crystal, space group, system, theory, remark, result, expt.
AgI, P-6m2, -, HSE06, -, theoretical electronic band gap 1.62 eV, AgI (cubic): band gap 2.8 eV
OOsPTb, P4/nmm, -, r²SCAN, -, ρ_calc 10.44 g/cm^3; signed distance to the hull of all other phases (positive above) -8 meV per atom; DOS at the Fermi level 0.18 per eV per atom, -
Sb3AsO6, P-1, -, DD-RSH-CAM with spin-orbit coupling, -, theoretical electronic band gap 4.78 eV, -
LaPbSbTe₄, P2/m, -, r²SCAN, -, atomic volume 36.6 Å^3/atom, -
PbCl2-type BaBrCl, Pnma, -, r²SCAN+rVV10, -, theoretical electronic band gap 4.89 eV, -
CsI2Br, R3m, -, G0W0 with the Bethe-Salpeter equation (from r²SCAN), "estimated for the indirect exciton, with the direct one at 2.49 eV", theoretical optical energy gap from BSE on top of G0W0 2.14 eV, -
GeHfS, P4/nmm, -, r²SCAN, -, "r2SCAN electron-phonon resistivity at 300 K in the lowest-resistivity direction 14.84 μΩ-cm; maximum-to-minimum directional resistivity ratio from the r²SCAN functional 10.75; electrical resistivity due to phonon scattering at 77 K, calculated with Ziman's formula and the r2SCAN functional 2.83 μΩ-cm; r2SCAN phonon-limited TCR at 300 K 0.37 % per K; Drude relaxation time at 300 K (r2SCAN) 24.0 fs; r2SCAN plasma frequency 3.10 eV", -
Bi₂InNaO₆, R3, temperature: 300, r²SCAN, -, "lattice thermal conductivity along the most conductive direction at 300 K (BTE, r2SCAN) 2.60 W m⁻¹ K⁻¹; average lattice thermal conductivity κ_L at 300 K without isotope scattering (Boltzmann transport equation, r2SCAN) 2.47 W m⁻¹ K⁻¹; relative weight of four-phonon processes in the scattering of heat-conducting phonons at 300 K (r2SCAN Boltzmann transport) 7 %; mean free path above which phonons carry half of the heat at 300 K (Boltzmann transport, r²SCAN) 52.6 nm", -
InPSSn, P3m1, -, r²SCAN+rVV10, -, net magnetization 0.00 μB/atom, -
LiS₂Sc, I4₁/amd, -, "r²SCAN, of the electrons alone, at long wavelengths", -, RI 2.580; Δn 0.061, -
PtGeSe, R3, -, r²SCAN+rVV10, -, atomic volume 18.4 Å^3/atom, PtGeSe (Pca21): volume 18.24 Å³/atom (diffraction)
Be₃CaZn, I4mm, -, r²SCAN, -, net magnetization 0.00 μB/atom, -
H₂Na₂Pd, I4/mmm, -, r²SCAN, -, enthalpy of formation -0.32 eV/atom, -
CKNSe, P1̄, -, HSE06, -, theoretical electronic band gap 4.93 eV, -
Ag₂Na₂Sn, R3̄m, -, r²SCAN, -, enthalpy of formation -0.10 eV/atom, -
GeSeTe₃Zr, Pnma, -, r²SCAN+rVV10, -, net magnetization 0.00 μB/atom, -